Computed values

crystal; space group; theory; remark; cell volume per atom [Å³/atom]; lab value
ZnNa2Ge2S6; Cc, monoclinic; HSEsol; -; 22.9; volume = 22.68 Å³/atom (293 K, diffraction)
defect chalcopyrite Ga2ZnSe4; -; PBE0; -; 24.4; -
delafossite CoPdO2; R-3m; MS2; -; 10.2; -
Sn3HgCs2S8; P2_12_12_1, orthorhombic; MS2; -; 32.7; volume = 30.25 Å³/atom (293 K, diffraction)
ScAu2; I4/mmm; r²SCAN; -; 18.3; -
spinel Ga2ZnO4; -; r2SCAN+D3; -; 10.2; -
Rb; Im-3m, cubic; revPBE; -; 99.1; volume = 88.23 Å³/atom (77 K, diffraction)
rhombohedral AlLaO3; -; r2SCAN+D4; -; 10.8; volume = 11.05 Å³/atom (diffraction)
calcite-type NiCO3; -; r2SCAN+rVV10; -; 8.8; volume = 8.98 Å³/atom (diffraction)
GaBr3; P2_1/c, monoclinic; GGA-PBEsol; -; 34.2; volume = 32.76 Å³/atom (diffraction)
VTbO4; I4_1/amd, tetragonal; r2SCAN+rVV10; -; 13.3; volume = 13.58 Å³/atom (diffraction)
Pb5S2I6; C2/m, monoclinic; B3LYP; it relaxed far from the starting structure; 43.2; volume = 35.26 Å³/atom (diffraction)
full-Heusler TiRu2Si; -; revPBE; -; 13.6; -
monoclinic B2S3; P2_1/c, monoclinic; vdW-DF2; -; 21.4; volume = 20.04 Å³/atom (diffraction)
baryte (BaSO4); -; r2SCAN+D3; -; 14.3; volume = 14.45 Å³/atom (diffraction)
SnNb2C MAX phase; -; r2SCAN, at 300 K with vibrations; -; 16.1; -
Ta3N5; Cmcm, orthorhombic; r²SCAN; -; 12.8; volume = 12.73 Å³/atom (diffraction)
Rb5Li6B11O22; C2; r2SCAN0; -; 12.2; volume = 12.34 Å³/atom (153 K, diffraction)
Bi2Fe4O9; Pbam; LDA; -; 11.8; volume = 13.43 Å³/atom (diffraction)
GaYBa2Te5; Cmc2_1, orthorhombic; r2SCAN+rVV10; -; 35.4; volume = 34.73 Å³/atom (153 K, diffraction)
SnVRh2; I4/mmm, tetragonal; GGA-PBEsol; -; 14.8; volume = 15.04 Å³/atom (diffraction)
VAu2; Cmcm; SCAN; -; 16.3; volume = 15.93 Å³/atom (diffraction)
A15 Zr3Au; Pm-3n; r²SCAN; -; 20.9; volume = 20.64 Å³/atom (diffraction)
Ca4Al6WO16; I-43m; r²SCAN; -; 15.2; volume = 14.85 Å³/atom (diffraction)
W5Si3-type V5Si3; -; vdW-DF2; -; 13.6; volume = 13.21 Å³/atom (diffraction)
CrBr3; R-3, rhombohedral; optB86b-vdW; -; 26.3; volume = 25.74 Å³/atom (diffraction)
sulvanite NbCu3Se4; P-43m, cubic; r2SCAN+rVV10; -; 22.1; -
scheelite-type HfGeO4; -; r2SCAN, at 300 K with vibrations; -; 10.4; volume = 10.34 Å³/atom (diffraction)
Heusler AlTaNi2; -; BLYP; -; 13.9; -
Ir2S3; Pbcn, orthorhombic; BLYP; -; 17.0; -
CdP4; P2_1/c, monoclinic; SCAN; -; 20.5; volume = 20.67 Å³/atom (diffraction)
calcite-type GaBO3; R-3c, rhombohedral; vdW-DF2; -; 9.3; volume = 8.53 Å³/atom (100 K, diffraction)